Calculated properties

We ran PET-OMat-S (machine-learned potential) on Hf2Co2Au in P4/mbm and found that its E_form is -0.5 eV per atom.
We ran PBEsol on Fe2Pd9Bi in I4/mmm (at 5 GPa) (remark: not the ground state) and found that its relative volume change is -2.542 %.
When a 2D sheet of ordered GeSe0.5Te0.5 (biaxially strained in plane by -0.75%) is calculated with GW (G0W0 from r2SCAN), the calculated Eg is 0.8 eV.
When monoclinic C31H19N3 in Cc (-1.5% biaxial strain in (001), no Poisson relaxation) is calculated with CAM-B3LYP, the calculated Eg (direct) is 5.952 eV.
We ran r²SCAN on monoclinic nickel tungstate (NiWO4) in P2/c (-1% biaxial strain parallel to (010)) and found that its magnetic moment per atom is 0.3 μB per atom.
We ran r²SCAN on monoclinic Ge2 S2 Sb2 Te3 in Cm and found that its D_calc is 5.250 g cm⁻³, its nearest-neighbor distance averaged over all atoms is 2.631 Å, its lattice parameter along the a axis is 13.17 Å, its unit-cell edge length b is 5.855 Å, its lattice parameter c is 9.484 Å and its conventional unit cell angle β is 133.7 degrees.
When CaGe2S3 in I4/mmm is calculated with r²SCAN, the E_form is -0.9 eV per atom.
We ran r²SCAN on rhombohedral Pb3 S1 Te3 Zn1 in R3m (in the Cd3ZnSTe3 lattice) (remark: doubtful: a control may not isolate what it is meant to, or may not be quite as described) and found that its mh* (harmonic average over directions) is 0.794 m_0 and its median optical transition energy is 2.384 eV.
We ran r²SCAN on monoclinic K2 Mg1 Se3 Si1 Te1 in Cm (in the MgTl2SiTeSe3 lattice) and found that its effective mass of electrons is 0.53 m_0.
We ran AK13 on cubic perovskite potassium niobate (uniaxial [001] strain of +1%) and found that its onset of the high-absorption region (α ≥ 10/μm) is 2.718 eV, its reflectance at 589 nm is 20.36 %, its index of refraction n for 589 nm light is 2.645, its Im(ñ) at 589 nm is 0.000, its index of refraction n for 193 nm light is 1.579 and its Im(ñ) at 193 nm is 0.737. In the lab, unstrained KNbO3 (Amm2) shows a refractive index of 2.2 (single crystal, at 633 nm).
We ran r²SCAN on Co2PtNi in Amm2 (-4.5% biaxial strain in the (100) plane, other dimensions held) and found that its largest on-site spin moment is 1.952 Bohr magnetons.
We ran PBEsol on K2NiF4-type Sr2CrO4 (120° magnetic spiral) and found that its magnetic moment per atom is 0.0 μB per atom.
We ran PBEsol on orthorhombic Mo1 Ti1 in Pmmn and found that its Debye temperature (elastic) is 412.3 K.
When cubic Co2 Ta1 in Fd-3m (uniaxial [111] strain of -3%) is calculated with EAM (force field), the V/N is 13 Å3/atom. In experiments on unstrained Co2 Ta1 (Fd-3m), the volume is 12.59 Å³/atom (diffraction).
When cubic Co4 Pb1 U1 in F-43m is calculated with HSE06, the DOS within ~0.2 eV of EF is 0.531 states/eV per atom.
When cubic Al2 Ni1 Pt1 in Pm-3m is calculated with vdW-DF2, the calculated Eg is 0.0 eV.